formula	space group	system	measured	theory	remark	result
monoclinic C2O3Sb	C2/m	-	-	rVV10	doubtful: it relaxed to a cell whose proportions differ from the given one's by over 8%	formation energy -1.0 eV/atom
tetragonal Br4Cl2Cs2Ti	I4/mmm	-	-	optB88-vdW	-	shear modulus (Hill average) 7.85 GPa; Young's modulus (Hill average) 20.09 GPa; elastic constant C11 28.22 GPa; elastic constant C12 6.00 GPa; elastic constant C13 11.36 GPa
cubic Li3Tl	Fm-3m	+0.5% biaxial strain in the (111) plane	-	HSE	-	density of states within about 0.2 eV of the Fermi level 0.341 states/eV per atom; mean Fermi velocity 9.771 10⁵ m/s; energy relative to the unstrained cell 0.157 meV/atom; mean in-plane stress, positive in tension 0.310 GPa
tetragonal Al2Ta	P4/nmm	-	-	WC	-	formation energy 0.3 eV/atom
tetragonal AgPtW	P4/nmm	+2.4% biaxial strain in the (001) plane	-	HSEsol	-	calculated band gap 0.0 eV
2H-WS2	P63/mmc	-1% biaxial strain in the (0001) plane	unstrained WS2 (P63/mmc): volume 17.68 Å³/atom (diffraction)	rev-vdW-DF2	-	volume 18 Å³/atom
CsKNa2S2	P4mm	-	-	PET-OMAD-S+D3(BJ) (machine-learned potential)	-	formation energy -1.2 eV/atom
cubic Pt4SiSn3Ti4	P-43m	-	-	TM	-	hole mass (harmonic mean over directions) 0.743 m_e; energy of mixing from TiPtSn and TiPtSi in the F-43m structure 13.91 meV/atom
tetragonal Cu3Sc3Se8Si	P-4	-	-	r2SCANh	-	calculated band gap 2.1 eV
orthorhombic CNTa2	Cmc21	-	-	MS2	-	formation energy -0.7 eV/atom
monoclinic As2BRb3	C2/c	at 3 GPa	As2BRb3 (C2/c) at ambient pressure: volume 34.62 Å³/atom (diffraction)	PBEsol0	-	volume 30 Å³/atom
spinel magnesium orthogermanate	-	-1.5% uniaxial strain along [001]	Mg2GeO4 (spinel, Fd-3m): optical gap 5.1 eV (film, spectroscopic ellipsometry)	QSGW	-	calculated smallest direct gap 7.502 eV
cubic antiperovskite Ca3OSn	-	-4.5% uniaxial strain along [111]	unstrained Ca3OSn (Pm-3m): volume 22.59 Å³/atom (diffraction)	CHGNet 0.3.0 (machine-learned potential)	-	volume 23 Å³/atom
monoclinic CdHg3Se3Te	Cm	-	-	HISS	-	mean electron effective mass 0.04 m_e
monoclinic Fe9Ge	C2/m	at 5 GPa	-	r²SCAN	-	calculated band gap 0.0 eV
triclinic ClI5SnZr	P1	-	-	GGA-PBEsol	-	mean distance from I to its nearest neighbour 2.863 Å
Ca2Au3	P-3m1	-	-	HSE	-	formation energy -0.6 eV/atom
cubic Ag2LiSi	Fm-3m	-	-	MS1	-	volume 15 Å³/atom
tetragonal AgAlGa4S8	P-42m	on the lattice of AgGa4AlSe8	-	GGA-PBEsol	without LO-TO splitting	highest zone-center phonon frequency 413 cm-1
rhombohedral scandium(III) telluride (Sc2Te3)	R-3	-	-	PET-OMAD-S (machine-learned potential)	-	shear modulus (Hill average) 26.72 GPa; Young's modulus (Hill average) 64.80 GPa; elastic constant C11 70.30 GPa; elastic constant C12 17.75 GPa; elastic constant C13 23.59 GPa; elastic constant C33 67.67 GPa
PdPtSn4	P4/mmm	-	-	MACE-MPA-0 (machine-learned potential)	-	bulk modulus 78 GPa
orthorhombic CdMg2Te4Zn	Amm2	-	-	PET-OMAD-S (machine-learned potential)	-	shear modulus (Hill average) 13.61 GPa; Young's modulus (Hill average) 36.53 GPa; Poisson's ratio (Hill average) 0.342; longitudinal speed of sound in a polycrystal 3.456 km/s; transverse speed of sound in a polycrystal 1.692 km/s; elastic Debye temperature 177.9 K
zinc-blende BeSe	F-43m	+2.4% biaxial strain in the (111) plane	-	CAM-B3LYP	-	volume 18 Å³/atom
cubic titanium trialuminide (TiAl3)	Pm-3m	at 12 GPa	-	HSE	-	volume 14 Å³/atom